Computed values

## Ba4SrAu2S4O4 [Immm]
DFT-LDA results
remark: doubtful: it includes the strain energy of another functional's geometry
formation energy from the elements: -1.76 eV/atom

## ordered PbS0.8Te0.2 [R-3m], biaxial ε∥ = +2%, (11-20) plane
PBE0 results
calculated direct gap Eg,dir: 1.521 eV
energy relative to the unstrained structure: 6.701 meV atom⁻¹
average in-plane stress (tensile positive): 1.853 GPa

## ordered YP0.5Sb0.5 [P4/mmm]
HSE06 hybrid DFT results
average volume per atom: 26.3 A^3/atom

## MoCoRh5Pb [Pmmm]
DFT (PBEsol) results
Debye temperature from elastic constants: 428.9 K

## SnTe3 (tin telluride) [P4/mmm]
vdW-DF3-opt1 results
remark: without LO-TO splitting
highest-frequency Γ mode without LO–TO splitting: 147 1/cm

## VNbMoP3 (vanadium niobium molybdenum phosphide) [R3]
PBEsol+DMFT results
max. long-lived d moment (PM state): 0.217 μB
instantaneous d-shell moment (maximum over sites): 1.856 μB
ratio of the quasiparticle effective mass to the band mass: 1.178

## Ir-Pt compound IrPt [Pmma], lattice fixed to that of CoPt
HSEsol results
remark: doubtful
average vF: 4.259 10⁵ m/s

## Hf2CSe [R3m]
r2SCAN meta-GGA results
average volume per atom: 15.8 A^3/atom

## YSc3Ga2N6 (yttrium scandium gallium nitride) [P2/m]
HSE06 hybrid DFT results
formation energy from the elements: -1.26 eV/atom

## Mn2Co3Al [Cmmm]
HSE06 hybrid DFT results
net magnetic moment μ: 2.08 μB/atom

## ordered Rb0.5K1.5S [P-4m2]
PET-OMAD-S (machine-learned potential) results
B0: 19 GPa

## ordered ZrZnGa0.5Al0.5 [P-6m2]
optPBE-vdW results
near-Fermi-level density of states (DOS, window half-width ≈ 0.2 eV): 0.393 states/eV per atom

## Ca-Ir-Au compound CaIrAu [Imma]
PET-OMAD-S (machine-learned potential) results
min. optical phonon freq. at Γ (imag. as negative): 59.90 1/cm

## ScAl3C3 (scandium aluminum carbide) [P63/mmc]
r2SCAN0 results
calculated bandgap: 1.59 eV

## In2CdF4 (indium cadmium fluoride) [I4/mmm]
optB88-vdW results
average volume per atom: 17.3 A^3/atom

## CaLaCoGa [F-43m]
DFT (PBEsol) results
remark: not the ground state
average volume per atom: 22.2 A^3/atom

## BaIrSiO6 [P312], under uniaxial strain of +2% in the [11-20] direction, other dimensions fixed
optB86b-vdW results
net magnetic moment μ: 0.17 μB/atom

## ordered CdSe0.5Te0.5 [R-3m]
DFT (PBEsol) results
average volume per atom: 24.6 A^3/atom

## Ba2BeN2 (barium beryllium nitride) [I4/mmm], uniaxial [100] strain of +0.75%
MACE-MPA-0 (machine-learned potential) results
energy relative to the unstrained structure: 0.227 meV atom⁻¹
applied uniaxial stress (σ > 0 for tension): 0.473 GPa

## YLuNi2Sb2 (yttrium lutetium nickel antimonide) [P-4m2], 1/1 superlattice
TPSSh results
calculated bandgap: 0.46 eV

## HgSnSeTe [P3m1], lattice fixed to that of HgZnSeTe
DFT (PBEsol) results
near-Fermi-level density of states (DOS, window half-width ≈ 0.4 eV): 0.228 states/eV per atom

## K3AlP2 (potassium aluminum phosphide) [Ibam], biaxial ε∥ = +0.8%, (001) plane
AM05 results
calculated direct gap Eg,dir: 0.915 eV

## A15 Nb3In, under an applied pressure of 6 GPa
r2SCAN meta-GGA results
lattice parameter along the a axis: 5.248 Å
density ρ: 9.043 g/cm^3
nearest-neighbor distance averaged over all atoms: 2.701 Å
measured: Nb3In (A15, Pm-3n): a = 5.303 Å (high-pressure phase)

## KAgZn3S4 (potassium silver zinc sulfide) [Cm]
SevenNet-0 (machine-learned potential) results
B0: 39 GPa

## Ti-Au-In compound TiAuIn2 [P4/mmm], uniaxial [001] strain of -1.2%
r2SCAN meta-GGA results
min. optical phonon freq. at Γ (imag. as negative): 56.22 1/cm

## monoclinic yttria, under uniaxial strain of +2.25% in the [100] direction, other dimensions fixed
r2SCAN meta-GGA results
remark: without LO-TO splitting
highest-frequency Γ mode without LO–TO splitting: 597 1/cm
measured: unstrained Y2O3 (Ia-3): highest zone-centre phonon = 592 cm⁻¹ (powder, Raman)

## Ta-Mo-Zn compound Ta2MoZn [P4/mmm]
DFT (PBEsol) results
basal-plane resistivity scaling figure of merit (ρ0λ): 19.08 10⁻¹⁶ Ω m²
ρ0λ along c: 16.82 10⁻¹⁶ Ω m²
Poisson's ratio (Hill): 0.304
longitudinal sound speed in the polycrystalline material: 4.902 km s⁻¹
S-wave velocity of the polycrystalline material: 2.602 km s⁻¹
Debye temperature from elastic constants: 343.4 K

## PdCoO2 delafossite, biaxial ε∥ = -1.2%, (0001) plane
DFT (PBEsol) results
average volume per atom: 9.9 A^3/atom

## Cs4AuAgAs2 (cesium gold silver arsenide) [C2/m]
AM05 results
directional harmonic mean hole mass ⟨1/mh*⟩⁻¹: 0.989 m_0

## ordered In0.5Al0.5BSb2 [Pmm2]
r2SCAN meta-GGA results
calculated bandgap: 0.00 eV

## ordered In0.2Ga0.6Al0.2P [Imm2]
DFT (PBEsol) results
formation energy from the elements: -0.39 eV/atom

## Fe7Al2 [P-3m1]
r2SCAN+rVV10 results
net magnetic moment μ: 1.91 μB/atom